Computed values

Q: What does PBEsol give for monoclinic ordered YHf0.75Zr0.25Pb in No. 12?
A: The atomic volume is 26 A^3/atom.

Q: What does PET-OMat-S (machine-learned potential) give for trigonal Mn2SrAs2 in No. 164 (remark: not the ground state)?
A: The atomic volume is 21 A^3/atom.

Task: estimate the r2SCAN+D3(BJ) result for tetragonal Ga3CuP2Se2 in No. 115.
Answer: atomic volume 21 A^3/atom

Q: What does PBEsol give for monoclinic Al2NiPt in No. 8?
A: The atomic volume is 13 A^3/atom.

Task: estimate the r2SCAN result for hexagonal Al3Au2Ba in No. 191.
Answer: atomic volume 21 A^3/atom

Task: estimate the LDA result for tetragonal PbCdP2 in No. 122.
Answer: atomic volume 25 A^3/atom

Task: estimate the PET-OMat-S (machine-learned potential) result for rhombohedral ordered Si0.2Ge0.8 in No. 160.
Answer: atomic volume 23 A^3/atom

Q: What does HSE06 give for orthorhombic CrHf2N in No. 71 (remark: doubtful: it relaxed to a cell whose proportions differ from the given one's by over 8%)?
A: The atomic volume is 16 A^3/atom.

Q: What does GFN1-xTB (tight binding) give for zinc blende gallium(III) nitride in No. 216 (at 4 GPa)?
A: The atomic volume is 12 A^3/atom.
Experiment gives GaN (P63mc) at ambient pressure a volume of 11.52 Å³/atom (diffraction).

Task: estimate the r2SCAN result for tetragonal sodium sulphate in No. 121.
Answer: atomic volume 16 A^3/atom
Measurements on Na2SO4 (Cmcm) find a volume of 12.57 Å³/atom (diffraction).

Q: What does PBEsol give for trigonal ordered CaCd0.5Zn1.5Se3 in No. 156?
A: The atomic volume is 27 A^3/atom.

Task: estimate the PBEsol+D3(BJ)-ATM result for cubic AlIrHfMg in No. 216.
Answer: atomic volume 16 A^3/atom

Task: estimate the PBEsol result for hexagonal V2W3C5 in No. 187.
Answer: atomic volume 10 A^3/atom

Q: What does AM05 give for tetragonal ordered Ba0.25Ca0.75Se in No. 123 (at 4 GPa)?
A: The atomic volume is 27 A^3/atom.

Task: estimate the BEEF-vdW result for cubic GaAgCs2Cl6 in No. 225.
Answer: atomic volume 29 A^3/atom

Task: estimate the TM result for trigonal ordered AlAs0.5Sb0.5 in No. 156 (+0.5% biaxial strain in the (0001) plane).
Answer: atomic volume 26 A^3/atom